Computed values

Ti2GaGe (P63/mmc) by DFT (r2SCAN) → E_f -0.3 eV/atom
full-Heusler FeCo2Ga by PBEsol+SOC → computed bandgap 0.0 eV [measured: band gap 0 eV (metallic, no gap)]
Ti2W2Co2CuAg (#6), 1 + 1 superlattice by EAM (force field) (remark: doubtful: it relaxed to a cell whose proportions differ from the given one's by over 8%) → Debye temperature from elastic constants 299.9 K
MoTeSeF (#10), 1 + 1 superlattice by PET-MAD-S 1.6 (machine-learned potential) → bulk elastic modulus 91 GPa
LaTeO (#64) by LAK (remark: doubtful: it includes the strain energy of another functional's geometry) → E_f -2.6 eV/atom
CsKCAs2 (C2/m), 4 + 4 superlattice by r2SCAN+D3(BJ) (remark: doubtful) → electron effective mass m* 1.28 m_0
ErPdAsP (P4/nmm) by PBEsol+U (remark: doubtful: the run may have ended in a false, metastable or unconverged electronic or spin state) → DOS near E_F (about ±0.4 eV) 1.096 states/eV per atom, electron spin polarization in an energy window around E_F -45.26 %, largest on-site spin moment 2.264 μB
MgAl2Se4 (#82) by DFT-PBEsol → electron effective mass m* 0.24 m_0
Hf2CuPd (#25), 3 + 3 superlattice by PET-OMAD-S (machine-learned potential) → bulk elastic modulus 134 GPa
Ca4LaLuGe2N2 (#123), 2 + 2 superlattice by DFT (r2SCAN) → E_f -1.1 eV/atom
PbAt2, two-dimensional structure, two layers, turned 180°, At over Pb by r2SCAN+rVV10+SOC → computed bandgap 0.9 eV
ordered InSe0.5S0.5 (#129), 2 + 2 superlattice by DFT-PBEsol → DOS near E_F (about ±0.4 eV) 0.440 states/eV per atom, Voigt–Reuss–Hill shear modulus 19.50 GPa, Hill Young's modulus E_H 52.94 GPa, polycrystalline Poisson's ratio ν (Hill average) 0.357, longitudinal acoustic velocity (polycrystalline average) 3.793 km s⁻¹, polycrystalline transverse sound velocity 1.788 km s⁻¹
Hf2Zn (#139) by hybrid DFT (HSE06) → DOS near E_F (about ±0.4 eV) 0.500 states/eV per atom
HfZrSSe3 (Pm) by OFR2 (remark: doubtful) → electron effective mass m* 0.55 m_0
VPdPt (#59), 2 + 2 superlattice by DFT-PBEsol → DOS near E_F (about ±0.4 eV) 0.764 states/eV per atom, Voigt–Reuss–Hill shear modulus 111.6 GPa, Hill Young's modulus E_H 291.4 GPa, polycrystalline Poisson's ratio ν (Hill average) 0.305, longitudinal acoustic velocity (polycrystalline average) 5.349 km s⁻¹, polycrystalline transverse sound velocity 2.832 km s⁻¹
NbCo2 (#227) by AM05 → computed bandgap 0.0 eV [measured: band gap 0 eV (MgCu2 type, a metal, no gap)]
In3Ga3As2Sb4 (#21), 2 + 2 superlattice by DFT (r2SCAN) → cell volume per atom 24 Å³/atom
Ta4ReWMnCr (Pmm2), 3 + 3 superlattice by PET-OMat-S (machine-learned potential) → E_f -0.2 eV/atom
Rh3Co (#221) by MACE-MPA-0 (machine-learned potential) → E_f 0.1 eV/atom
Pt6AgAu (#123), 1 + 1 superlattice by MACE-MPA-0 (machine-learned potential) → cell volume per atom 16 Å³/atom
Ni4CuAu (#164), 1 + 1 superlattice by r2SCAN+SOC → magnetic moment 0.5 μB per atom
VIr3 (#221) by r2SCAN+SOC → DOS near E_F (about ±0.4 eV) 0.617 states/eV per atom
MoWIrCo (#123), 1 + 1 superlattice by DFT (r2SCAN) → E_f -0.1 eV/atom
In2Ga2P2AsSb (P-4), 2 + 2 superlattice by hybrid DFT (HSE06) → cell volume per atom 25 Å³/atom